When the (110) face of MgFeRhPt (F-43m, #216) (4.3 Å thick layer) is calculated with HISS (remark: doubtful: the cells may be in different spin or electronic states, so their differences needn't come from the stated change), the density of states within about 0.2 eV of the Fermi level is 0.267 states/eV per atom, the spin polarisation near the Fermi level is -28.58 % and the largest spin moment on one atom is 3.649 μB.
We ran r2SCAN+SOC on SrMgAuAg (R3m, #160) and found that its density of states within about 0.2 eV of the Fermi level is 0.437 states/eV per atom and its mean Fermi velocity is 7.363 10⁵ m/s.
We ran DFT-LDA on V substituting for Ta (site 5 of 7) in Ta7WC4 (Pm) (1 in 14) and found that its density of states within about 0.4 eV of the Fermi level is 0.347 states/eV per atom.
When the (101) face of V5MnRu4 (P4/mmm, #123) (11.5 Å thick layer) is calculated with SevenNet-0 (machine-learned potential), the surface energy is 2.97 J/m2.
When CsRbMg2P2 (P4mm, #99) is calculated with HSE12 (remark: doubtful: it includes the strain energy of another functional's geometry), the energy of mixing from CsMgP and RbMgP in the P4/nmm structure is 3.776 meV/atom.
We ran r²SCAN on Mg5Zr3Ta (Imm2, #44) and found that its bulk modulus is 61 GPa.
We ran HSE on V3Mo (Fm-3m, #225) and found that its density of states within about 0.4 eV of the Fermi level is 1.136 states/eV per atom.
When the (100) face of Pb4SnTe5 (Immm, #71) (9.1 Å thick layer) is calculated with HSE03, the electron affinity is 3.69 eV.
When Cs2NiBrCl5 (I4mm, #107) is calculated with DFT-LDA, the onset of strong absorption (10 per μm) is 1.112 eV, the reflectance at 589 nm is 5.675 %, the refractive index at 589 nm is 1.500, the extinction coefficient at 589 nm is 0.334, the refractive index at 193 nm is 2.159 and the extinction coefficient at 193 nm is 0.071.
We ran GGA-PBEsol on a titanium atom occupying a vanadium lattice site (Ti(V)) in V2W3N5 (P-6m2, #187) (1/8 substitution) (remark: doubtful: the cell may not be fully relaxed) and found that its density of states within about 0.4 eV of the Fermi level is 0.377 states/eV per atom.
When the (110) face of Mg2RhAu (P4/mmm, #123) (13.7 Å thick layer) is calculated with r²SCAN, the mean distance to the nearest neighbour is 2.694 Å, the distance between the film's outermost nuclei is 11.53 Å and the shortest distance between two atoms is 2.601 Å.
When H2VSeO5 (P-1) is calculated with DFT-LDA, the computed widest gap near the Fermi level is 1.915 eV and the computed gap between filled and empty levels is 0.440 eV.
We ran vdW-DF2 on fcc yttrium dihydride and found that its volume is 12.3 Å³/atom. In experiments on it, the volume is 12.02 Å³/atom (diffraction).
When the (0001) face of RbMo3Se3 (P63/m, #176) (8.9 Å thick layer) is calculated with HSE, the computed smallest direct gap is 0.694 eV.
We ran r2SCAN-L on the (11-20) face of ScPdSi (P-6m2, #187) (10.6 Å thick layer) (remark: doubtful: the cells may differ in a second way, such as a distortion that only some of them made, so their differences needn't come from the stated change) and found that its work function is 4.13 eV.
We ran PBEsol+D3(BJ) on a neutral hydrogen interstitial (H(i)) in RbPbSbCl6 (P312, #149) (27-atom supercell, referenced to the pure elements) (remark: doubtful: it includes the strain energy of another functional's geometry) and found that its formation energy is 1.25 eV.
We ran HSE on a mercury atom occupying an indium lattice site (Hg(In)) in Lu2Ni2In (P4/mbm, #127) (1/6 substitution) and found that its density of states within about 0.4 eV of the Fermi level is 0.438 states/eV per atom.
We ran r²SCAN on full-Heusler MnCu2In and found that its lattice constant a is 6.168 Å. Experiment gives it a = 6.187 Å (diffraction).
We ran r²SCAN on CaTa2Ru3 (P4/mmm, #123) and found that its volume is 17.2 Å³/atom.
We ran r2SCAN+rVV10 on Mg4Ag2Cu (R-3m, #166) and found that its density of states within about 0.4 eV of the Fermi level is 0.307 states/eV per atom.
When an antimony atom occupying a tellurium lattice site (Sb(Te)) in Sc2GeTe (R3m, #160) (1/7 substitution) is calculated with GGA-PBEsol, the density of states within about 0.4 eV of the Fermi level is 0.425 states/eV per atom.
We ran mBEEF on Ti2CoNi (Amm2, #38) and found that its density of states within about 0.4 eV of the Fermi level is 0.756 states/eV per atom.
We ran r2SCAN+SOC on the (100) face of V4WRu (Cmmm, #65) (4.2 Å thick layer) and found that its surface energy is 3.06 J/m2.
When Mo4S7Te (P3m1) is calculated with HSE12, the computed widest gap near the Fermi level is 0.514 eV and the computed gap between filled and empty levels is 0.514 eV.